[PBEsol+D3] bct indium, +1% uniaxial deformation along [001]: DOS within ~0.2 eV of EF = 0.393 states/eV per atom, average Fermi velocity = 16.39 10⁵ m/s
[MS-PBEl] ScHfIrCo in F-43m, +2% biaxial strain in the (110) plane: DOS within ~0.2 eV of EF = 0.331 states/eV per atom, average Fermi velocity = 4.801 10⁵ m/s, spin polarisation near the Fermi level = 62.62 %, highest spin moment of any atom = 1.420 μB
[mBEEF] intermetallic FeCoPt in #194, at 6 GPa: DOS within ~0.2 eV of EF = 0.279 states/eV per atom, spin polarisation near the Fermi level = -2.58 %, highest spin moment of any atom = 3.025 μB
[rVV10] intermetallic AgCuNiSn in #47, lattice fixed to that of AgCuPdSn: DOS within ~0.2 eV of EF = 0.567 states/eV per atom, average Fermi velocity = 5.880 10⁵ m/s, highest spin moment of any atom = 0.000 μB
[WC] manganese distannide (MnSn2) in #140: DOS within ~0.2 eV of EF = 0.532 states/eV per atom, spin polarisation near the Fermi level = -32.96 %, highest spin moment of any atom = 2.153 μB, MAE (positive for easy axis) = -0.153 meV per atom, magnetocrystalline anisotropy energy density (positive for an easy axis) = -1.308 MJ/m³, mL (most magnetic element) = 0.044 μB [experiment: ordered moment = 2.33 μB (for Mn)]
[vdW-DF-cx] C11b niobium disilicide in #139: DOS within ~0.2 eV of EF = 0.317 states/eV per atom, average Fermi velocity = 6.761 10⁵ m/s
[DFT (PBEsol)] intermetallic CaYCu2Ga4 in #38: DOS within ~0.2 eV of EF = 0.296 states/eV per atom
[HSE06 hybrid DFT] intermetallic Pd2AgSn in #123: DOS within ~0.2 eV of EF = 0.427 states/eV per atom
[r2SCAN meta-GGA] intermetallic La2Au4AgSn3 in #115: DOS within ~0.2 eV of EF = 0.475 states/eV per atom
[HSE06 hybrid DFT] Ag2Sn5 in C2/m, on the lattice of Ag2In5 (remark: doubtful): DOS within ~0.2 eV of EF = 0.345 states/eV per atom
[SCAN] WRh2Al in P4/mmm, +2% biaxial strain in the (100) plane, other dimensions held: DOS within ~0.2 eV of EF = 0.271 states/eV per atom, average Fermi velocity = 6.802 10⁵ m/s, average in-plane normal stress (+ tensile, − compressive) = 11.63 GPa
[DFT (PBEsol)] Lu2ScInN in P4/mmm: DOS within ~0.2 eV of EF = 0.406 states/eV per atom, Hill shear modulus = 81.56 GPa, Young's modulus E in the Hill approximation = 195.3 GPa, single-crystal elastic constant C11 = 228.2 GPa, single-crystal elastic constant C12 = 42.21 GPa, single-crystal elastic constant C13 = 53.54 GPa
[DFT (PBEsol)] intermetallic Hf2LiNi3Al2 in #156: DOS within ~0.2 eV of EF = 0.618 states/eV per atom
[WC] yttrium scandium germanide (YScGe) in #139: DOS within ~0.2 eV of EF = 1.291 states/eV per atom
[DFT (PBEsol)] AuIn2 in Fm-3m, +3% biaxial strain in the (110) plane: DOS within ~0.2 eV of EF = 0.351 states/eV per atom, average Fermi velocity = 11.24 10⁵ m/s, energy relative to the unstrained structure = 11.85 meV per atom, average in-plane normal stress (+ tensile, − compressive) = 2.585 GPa
[DFT (PBEsol)] scandium iron oxide (ScFeO3) in #167: DOS within ~0.2 eV of EF = 0.533 states/eV per atom, spin polarisation near the Fermi level = -98.46 %, highest spin moment of any atom = 0.874 μB [experiment: ScFeO3 (R3c): ordered moment = 3.71 μB (for Fe, roughly, at 5 K)]
[HSE06 hybrid DFT] cobalt monoboride (CoB) in #141, (001) biaxial strain, ε = +1%: DOS within ~0.2 eV of EF = 0.258 states/eV per atom, energy relative to the unstrained structure = 2.825 meV per atom, average in-plane normal stress (+ tensile, − compressive) = 5.942 GPa
[GFN1-xTB (tight binding)] ordered Ge0.9Sn0.1 in #82: DOS within ~0.2 eV of EF = 0.018 states/eV per atom, Hill shear modulus = 32.63 GPa, Young's modulus E in the Hill approximation = 84.75 GPa, single-crystal elastic constant C11 = 108.8 GPa, single-crystal elastic constant C12 = 48.11 GPa, single-crystal elastic constant C13 = 53.34 GPa
[HSE06 hybrid DFT] molybdenum tetraboride (MoB4) in #71: DOS within ~0.2 eV of EF = 0.060 states/eV per atom, Hill shear modulus = 265.7 GPa, Young's modulus E in the Hill approximation = 615.3 GPa, Hill-averaged Poisson ratio = 0.158, speed of sound (longitudinal, polycrystalline) = 10.88 km/s, transverse wave speed cT in a polycrystalline solid = 6.939 km/s
[r2SCAN meta-GGA] manganese rhodium germanide (Mn2Rh3Ge) in #164: DOS within ~0.2 eV of EF = 0.256 states/eV per atom, spin polarisation near the Fermi level = 49.49 %, Hill shear modulus = 96.46 GPa, Young's modulus E in the Hill approximation = 248.5 GPa, single-crystal elastic constant C11 = 332.5 GPa, single-crystal elastic constant C12 = 136.5 GPa
[revTPSS] Ta3NbRu4 in I4/mmm, -0.8% uniaxial strain along [110]: DOS within ~0.2 eV of EF = 0.809 states/eV per atom
[mBEEF] vanadium niobium carbide (VNbC2) in #187, at 5 GPa: DOS within ~0.2 eV of EF = 0.497 states/eV per atom, average Fermi velocity = 4.045 10⁵ m/s
[rev-vdW-DF2] Nb2SeTe5Zr in #156: DOS within ~0.2 eV of EF = 0.681 states/eV per atom
[SCAN+rVV10] palladium silver antimonide (Pd5Ag2Sb) in #139: DOS within ~0.2 eV of EF = 0.430 states/eV per atom
[HSE06 hybrid DFT] zirconium nickel silicide (ZrNi2Si2) in #139, (001) biaxial strain, ε = +2%: DOS within ~0.2 eV of EF = 0.343 states/eV per atom, energy relative to the unstrained structure = 6.932 meV per atom, average in-plane normal stress (+ tensile, − compressive) = 3.996 GPa
[r2SCAN meta-GGA] zirconium manganese gallium carbide (ZrMnGaC) in #187: DOS within ~0.2 eV of EF = 0.550 states/eV per atom, spin polarisation near the Fermi level = -27.80 %, highest spin moment of any atom = 2.069 μB
[DFT (PBEsol)] HfCr4Al3 in P4/mmm: DOS within ~0.2 eV of EF = 0.616 states/eV per atom, spin polarisation near the Fermi level = -27.00 %, highest spin moment of any atom = 2.495 μB, mL (most magnetic element) = -0.030 μB, Hill shear modulus = 87.42 GPa, Young's modulus E in the Hill approximation = 215.7 GPa
[rev-vdW-DF2] VTe2 in P-6m2, no spin: DOS within ~0.2 eV of EF = 1.185 states/eV per atom, energy relative to the ferromagnetically initialized configuration = 56.42 meV per V atom
[mTASK] MgPd4Ag4 in I4/mmm, +3% biaxial strain in the (110) plane, other dimensions held: DOS within ~0.2 eV of EF = 0.295 states/eV per atom
[DFT (PBEsol)] intermetallic Ti3Sn in #221, (001) biaxial strain, ε = +0.8% (remark: doubtful: the average over energy may be far from the value at the Fermi level itself, and can even change the other way): DOS within ~0.2 eV of EF = 1.446 states/eV per atom
[AM05] vanadium molybdenum germanide (V2MoGe2) in #127: DOS within ~0.2 eV of EF = 0.952 states/eV per atom
[revTPSS] lanthanum ferrite (LaFeO3) in #221, lattice fixed to that of LaAlO3: DOS within ~0.2 eV of EF = 0.512 states/eV per atom, spin polarisation near the Fermi level = -67.56 %, highest spin moment of any atom = 2.299 μB [experiment: unstrained LaFeO3 (Pnma): ordered moment = 4.6 μB (for Fe)]